First-principles data

Within PET-OMat-S (machine-learned potential), wurtzite ZnS (P63mc) ((0001) plane strained biaxially by +2.25%, remaining dimensions unchanged) (remark: without LO-TO splitting) is found to have an ω_max(Γ) of 308 cm⁻¹. Experiment gives unstrained ZnS (F-43m) a highest zone-centre phonon of 277.5 cm⁻¹ (16 K, Raman scattering). Within PBEsol, scheelite-type SrMoO4 (remark: without LO-TO splitting) is found to have an ω_max(Γ) of 881 cm⁻¹. In the lab, it shows a highest zone-centre phonon of 888 cm⁻¹ (spontaneous Raman). Within PBEsol, NaCl-type CaSe (remark: without LO-TO splitting) is found to have an ω_max(Γ) of 182 cm⁻¹. When it is measured, the highest zone-centre phonon is 168 cm⁻¹ (single crystal, infrared reflection). Within PBEsol, InAlPAs (P3m1) (remark: without LO-TO splitting) is found to have an ω_max(Γ) of 407 cm⁻¹. Within PET-OMAD-S (machine-learned potential), NaCl-type HfC (under uniaxial strain of +1.5% in the [001] direction) (remark: without LO-TO splitting) is found to have an ω_max(Γ) of 406 cm⁻¹. CuAu-ordered GaAlAs2 was studied in PET-OMat-S (machine-learned potential) (remark: without LO-TO splitting), where its ω_max(Γ) equals 358 cm⁻¹. SrSn2Si2 (P-3m1) was studied in r²SCAN (remark: without LO-TO splitting), where its ω_max(Γ) equals 282 cm⁻¹. tetragonal PbTiO3 (-1.6% equibiaxial strain in (001)) was studied in PBEsol (remark: without LO-TO splitting), where its ω_max(Γ) equals 725 cm⁻¹. Measurements on unstrained PbTiO3 (tetragonal perovskite, P4mm) find a highest zone-centre phonon of 626.8 cm⁻¹ (ceramic, 300 K, unpolarised Raman).